First-principles data

Mg₅Bi₂Se₂ (110) in I-42d, no. 122 | r2SCAN+rVV10 | surface energy: 0.58 J/m²
CaGdLuO4 in Imma | DFT (r2SCAN) | elastic shear modulus: 49 GPa | Young's modulus (Y): 129 GPa
CuZn14Al9V8N32 in P1 | DFT (r2SCAN) | mean atomic volume: 11.1 Å3/atom
Sr2Cu2Ga in Immm, (110) surface | DFT (r2SCAN) | WF: 2.16 eV
Zr₅Pt₂Cu₃In₃Sn₂ in C2, no. 5 | hybrid DFT (HSE06) | theoretical energy band gap: 0.30 eV
CaZr₃C₂N₂ (01-18) in R-3m, no. 166 | DFT (r2SCAN) | r2SCAN Ead(NH₂): -0.11 eV
PbTiTeO₆ in P312, no. 149 | DFT (r2SCAN) | ε∞ (r2SCAN): 4.68
TbEr₃Br₆ in P2/m, no. 10 | r2SCAN+rVV10 | mean atomic volume: 33.8 Å3/atom
ZrBe₂C₂ in P-3m1, no. 164 | hybrid DFT (HSE06) | theoretical energy band gap: 0.00 eV
BaSrBiInSeS₄ in Cmc2₁, no. 36 | r2SCAN+rVV10 | net spin moment: 0.00 μB/atom
Si₂₀S₃₉ in P1, no. 1 | hybrid DFT (HSE06) | theoretical energy band gap: 3.18 eV
Rh₂As (110) in Fm-3m, no. 225, slab: large | BEEF-vdW, on RPBE's structures | H adsorption energy (BEEF-vdW): -0.29 eV | S adsorption energy (BEEF-vdW): -1.10 eV | E_ads(H) − E_ads(S) (BEEF-vdW): 0.81 eV
SnGe6 in R-3, (2-1-13) surface | r2SCAN+rVV10 | WF: 4.50 eV
AuTi₄N₃ in P6₃/mmc, no. 194 | DFT (r2SCAN) | net spin moment: 0.00 μB/atom
HfAgAsO in P4/nmm, no. 129 | DFT (r2SCAN) | E_form: -1.53 eV atom⁻¹
Li₂Ni₄O₅ in P6₃mc, no. 186 | r2SCAN+U+rVV10 | elastic shear modulus: 86 GPa | Young's modulus (Y): 214 GPa
HfSiTe in P4/nmm | DFT (r2SCAN) | elastic shear modulus: 34 GPa | Young's modulus (Y): 79 GPa
Y₁₉Hf₂N₂₃ in P4/mmm, no. 123 | DFT (r2SCAN) | mass density: 6.11 g/cm3 | ΔE vs. competing phases: 43 meV atom⁻¹ | E_coh per atom: 6.42 eV atom⁻¹ | DOS at the Fermi level: 0.10 per eV per atom
YGe in Cmcm, no. 63, dilute Ga impurity | DFT (r2SCAN) | E_sol(Ga): -0.25 eV | enthalpy of dissolution per Ga atom at saturation: 0.21 eV | misfit volume of Ga: 2.1 Å³ | heat of solution at saturation minus that from the element: 0.46 eV
Si₂(CN₂)N₂ in Aea2, no. 41 | hybrid DFT (HSE06) | net spin moment: 0.00 μB/atom
Zr₃CuBe₅ in P-62m, no. 189 | DFT (r2SCAN) | mass density: 5.05 g/cm3 | ΔE vs. competing phases: 50 meV atom⁻¹ | E_coh per atom: 4.61 eV atom⁻¹ | DOS at the Fermi level: 0.57 per eV per atom
lithium metagermanate in Cmc2₁, no. 36 | DFT (r2SCAN) | mean atomic volume: 10.6 Å3/atom [experiment: volume = 10.66 Å³/atom (diffraction)]
HfGe (010) in Cmcm, no. 63 | DFT (r2SCAN) (remark: on (010), next to Ge and Hf) | r2SCAN activation energy for H₂ dissociation from the gas phase: 0.63 eV | energy barrier for H₂ dissociation from the molecularly adsorbed state (r²SCAN): 0.94 eV | r2SCAN transition-state energy for H₂ dissociation: 0.63 eV | energy of dissociatively adsorbed H₂ with adjacent fragments, using the r²SCAN functional: 0.57 eV
indium(II) selenide in I4/mcm, no. 140 | r2SCAN+rVV10 | theoretical energy band gap: 0.07 eV [experiment: InSe (phase not stated): band gap = 1.27 eV (single crystal, n-type, long-wavelength photoresponse cut-off, photocurrent spectrum cut-off)]